Calculated properties

| Formula | Symmetry | Case | Method | Result | expt. |
|---|---|---|---|---|---|
| CuAgC8N6 | Cm | - | r2SCAN0 | computed minimum vertical band gap 5.137 eV | - |
| BaGa2HfO6 | P4/mmm, no. 123 | - | PBEsol | computed minimum vertical band gap 2.549 eV | - |
| C16H11N3 | P-1, no. 2 | at 2 GPa | LDA | computed minimum vertical band gap 1.663 eV | - |
| NaSeO4 | P-1, no. 2 | - | HSE06 | computed minimum vertical band gap 5.157 eV | - |
| carbon dioxide | P42/mnm, no. 136 | at 6 GPa | HSE06 | computed minimum vertical band gap 9.114 eV | - |
| C4H7BrINTe2 | Cc | +1% uniaxial strain along [001] | r2SCAN+SOC | computed minimum vertical band gap 2.169 eV | - |
| ordered In0.375Ga0.625Se0.625S0.375 | P3m1, no. 156 | at 0.5 GPa | rev-vdW-DF2 | computed minimum vertical band gap 0.571 eV | - |
| CsNa2TaSe3O | Cm, no. 8 | - | B3LYP | computed minimum vertical band gap 3.849 eV | - |
| LuZn2SbO6 | R3, no. 146 | - | optB88-vdW | computed minimum vertical band gap 1.888 eV | - |
| BP | P63/mmc | +0.75% biaxial strain in the (0001) plane | HSE06 | computed minimum vertical band gap 1.357 eV; directionally averaged hole effective mass (harmonic mean) 0.379 m0 | BP (F-43m): smallest direct gap 4.25 eV (film, photo- and electroreflectance) |
| ordered Cs0.5Rb0.5CaSb | P4mm, no. 99 | - | vdW-DF3-opt1 | computed minimum vertical band gap 1.579 eV | - |
| ScGaAlN3 | P3m1, no. 156 | shear strain of +1.8% between the [0001] and [11-20] directions | GW (G₀W₀@PBE) | computed minimum vertical band gap 3.236 eV | - |
| ordered RbKCdSn0.5Si0.5 | Amm2, no. 38 | - | HSE06 | computed minimum vertical band gap 0.712 eV | - |
| RbScTe2 | P63/mmc, no. 194 | - | LDA | computed minimum vertical band gap 1.191 eV | - |
| SrCu2SiSe4 | I222, no. 23 | - | evGW@r2SCAN | computed minimum vertical band gap 1.354 eV; median energy of optical transitions 6.167 eV | - |
| lead orthosilicate | Pnma, no. 62 | - | PBEsol | computed minimum vertical band gap 3.136 eV | - |